Computed values

CuGaS$_2$ (#156), +2% (0001) biaxial strain; PET-OMat-S (machine-learned potential); volume: 20.0 Å³ per atom; vs lab value: unstrained CuGaS2 (I-42d): volume 18.75 Å³/atom (diffraction)